Calculated properties

Task: estimate the HSE06+BSE result for CsLiSO4 in F-43m.
Answer: binding energy of the lowest zero-momentum exciton 1.266 eV and refractive index at λ = 589 nm from the Bethe–Salpeter equation 1.599

Task: estimate the LDA result for Na2AsPS4 in P1 ([001] axis strained uniaxially by -1%).
Answer: average volume per atom 21 Å3/atom

Task: estimate the PBEsol result for Li3Tl in Fm-3m (at 1.5 GPa).
Answer: average volume per atom 17 Å3/atom
As measured, Li3Tl (Fm-3m) at ambient pressure has a volume of 18.55 Å³/atom (diffraction).

Q: What does PET-OMAD-S (machine-learned potential) give for Al4NAs2Sb in I-4 (remark: without LO-TO splitting)?
A: The highest Γ-point phonon frequency is 547 cm-1.

Q: What does LDA (VWN) give for BaLaNi2Bi2 in P-3m1?
A: The D(E) averaged from about 0.2 eV below to about 0.2 eV above EF is 0.774 states/eV per atom.

Q: What does LDA give for CuSnS3 in R-3 (remark: doubtful: it includes the strain energy of another functional's geometry)?
A: The formation energy is -0.3 eV atom⁻¹.

Task: estimate the r2SCAN result for MgHfF6 in Fm-3m (remark: doubtful).
Answer: hole effective mass (harmonic mean over directions) 3.402 m0

Q: What does PBEsol give for MnCuFe2Pt2Ni6 in I4mm?
A: The calculated electronic band gap is 0.0 eV.

Q: What does OFR2 give for Zr2CuAs4 in P-4m2 ((001)-plane biaxial strain: -0.75%)?
A: The D(E) averaged from about 0.2 eV below to about 0.2 eV above EF is 0.229 states/eV per atom.

Q: What does r2SCAN-L give for half-Heusler MgPtSb in F-43m (+0.5% biaxial strain in the (110) plane)?
A: The average volume per atom is 21 Å3/atom.

Task: estimate the HSE06 result for HfAuAl in F-43m.
Answer: calculated electronic band gap 1.0 eV

Task: estimate the LDA result for CaIn3 in Pm-3m (remark: without LO-TO splitting).
Answer: highest Γ-point phonon frequency 191 cm-1

Q: What does r2SCAN give for ordered Cd0.25Zn0.75WO4 in P2 ((100)-plane biaxial strain: +2%)?
A: The a is 6.708 Å, the b-axis lattice constant is 5.899 Å, the unit-cell edge length c is 7.064 Å, the mass density is 7.728 g/cc, the average nearest-neighbor distance is 1.875 Å and the shortest bond length from O to its first coordination sphere is 1.781 Å.

Task: estimate the HSE06 result for Pt3Cu2Ge in Cmmm.
Answer: average volume per atom 14 Å3/atom

Q: What does r2SCAN give for ordered AgZn0.5Cd0.5 in I-4m2?
A: The basal-plane ρλ is 9.094 10⁻¹⁶ Ω m².

Task: estimate the r2SCAN+D3(BJ) result for BaCdO2 in P3_121.
Answer: electron effective mass m* 0.42 m0

Task: estimate the r2SCAN result for NbMo4Pt2Rh in P-4m2.
Answer: average volume per atom 16 Å3/atom

Task: estimate the PET-OMat-S+D3(BJ) (machine-learned potential) result for ordered Ga0.8Al0.2P0.2As0.8 in R3m ((0001)-plane biaxial strain: -2.25%).
Answer: E_strain 11.60 meV per atom and average in-plane stress (tensile positive) -3.843 GPa

Q: What does PBEsol give for GaB2 in P6/mmm (remark: without LO-TO splitting)?
A: The highest Γ-point phonon frequency is 898 cm-1.

Q: What does r2SCAN give for ordered Ga0.4Al0.6As in Imm2?
A: The bulk elastic modulus is 75 GPa.

Q: What does HISS give for Pt2AsTe in P-6m2?
A: The average volume per atom is 19 Å3/atom.

Q: What does PBEsol give for Ca4MgSe5 in R-3m?
A: The lowest zone-center optical phonon frequency (negative if imaginary) is 59.10 cm-1, the average high-frequency dielectric constant is 6.029, the direction-averaged lattice contribution to the thermal conductivity at room temperature is 6.705 W/mK, the κL perpendicular to c at room temperature is 6.440 W/mK, the lattice thermal conductivity κL along c at room temperature is 7.236 W/mK and the average κL at room temperature (isotopically pure) is 7.053 W/mK.

Q: What does r2SCAN give for cubic BP?
A: The direction-averaged lattice contribution to the thermal conductivity at room temperature is 471.4 W/mK and the average κL at room temperature (isotopically pure) is 524.4 W/mK.
Measurements on it find a thermal conductivity of 540 W/(m K).

Task: estimate the MACE-MPA-0 (machine-learned potential) result for YAu2AgGa2 in P-3m1.
Answer: average volume per atom 19 Å3/atom